Computed values

## Cd2BaF6 (Immm)
OFR2 results
remark: doubtful: it includes the strain energy of another functional's geometry
E_f: -2.73 eV per atom

## TaTiC (R3m)
r2SCAN meta-GGA results
E_f: -0.69 eV per atom

## IrRu2 (P-6m2)
PET-OMat-S (machine-learned potential) results
E_f: -0.03 eV per atom

## In3AgP2Se2 (P-4m2)
vdW-DF3-opt1 results
E_f: -0.27 eV per atom

## ordered MgSe0.5Te0.5 (I-42d)
PET-OMAD-S (machine-learned potential) results
E_f: -1.01 eV per atom

## ordered HfSb0.75As0.25Bi (I4mm)
PET-OMat-S (machine-learned potential) results
E_f: -0.13 eV per atom

## CdSbI (P21/m)
r2SCAN+D3(BJ) results
E_f: -0.47 eV per atom

## Pb3GeO8 (R-3)
HSE06 hybrid DFT results
E_f: -0.86 eV per atom

## InRbS2 (I-4m2)
RPA@r2SCAN results
E_f: -1.20 eV per atom

## GaAsSSe3 (P1)
optB88-vdW results
E_f: -0.24 eV per atom

## AuKCs3Cl3 (P4/mmm)
MACE-MPA-0 (machine-learned potential) results
E_f: -1.61 eV per atom

## Ir3Re (P6_3/mmc)
RPA@r2SCAN results
E_f: -0.14 eV per atom

## MgNa2C2O6 (R-3)
DFT (PBEsol) results
E_f: -1.96 eV per atom

## Nb4ZnC2P (P-6m2)
MS0 results
E_f: -0.57 eV per atom

## B5N3PAs (Imm2)
r2SCAN meta-GGA results
E_f: -0.37 eV per atom

## Ga2Cu2Ge (P-3m1)
DFT (PBEsol) results
E_f: 0.03 eV per atom

## anticotunnite Li2S
r2SCAN meta-GGA results
E_f: -1.47 eV per atom
experimental value: Li2S (Fm-3m): formation enthalpy -441.4 kJ/mol (298 K)

## ZnSr2O2I2 (C2/m)
r2SCAN meta-GGA results
E_f: -2.27 eV per atom

## ordered CdBeS0.5Se1.5 (P3m1)
HSE06 hybrid DFT results
E_f: -0.76 eV per atom

## ordered CsK0.5Rb0.5Se (P-4m2)
r2SCAN+rVV10 results
E_f: -1.26 eV per atom

## SnMgAu2Sr (I-4m2)
vdW-DF2 results
E_f: -0.67 eV per atom

## Ga2InZr (I-4m2)
WC results
E_f: -0.46 eV per atom

## Y6InBiO2 (Fm-3m)
SCAN results
E_f: -1.59 eV per atom

## Sn2Pb3MgTe6 (C2/m)
HSE06 hybrid DFT results
E_f: -0.47 eV per atom

## ordered Al0.75In0.25Sb (P-43m)
r2SCAN meta-GGA results
E_f: -0.26 eV per atom

## ordered Al2CS0.5Se0.5 (I-4)
vdW-DF3-opt2 results
E_f: -0.59 eV per atom

## Ga2AlBSb3As (Pm)
HSE06 hybrid DFT results
E_f: -0.07 eV per atom

## Cu5CaSi (P4/mmm)
HSE06 hybrid DFT results
remark: doubtful: it includes the strain energy of another functional's geometry
E_f: 0.14 eV per atom

## Hg2SbPO4I2 (Pm)
vdW-DF2 results
E_f: -0.93 eV per atom

## L11 PtPd (R-3m)
HSE06 hybrid DFT results
remark: doubtful: it includes the strain energy of another functional's geometry
E_f: -0.05 eV per atom

## RbZnAuS2 (Cmme)
DFT (PBEsol) results
E_f: -0.77 eV per atom

## ordered ZnS0.25Se0.25Te0.5 (P3m1)
r2SCAN+SOC results
E_f: -0.68 eV per atom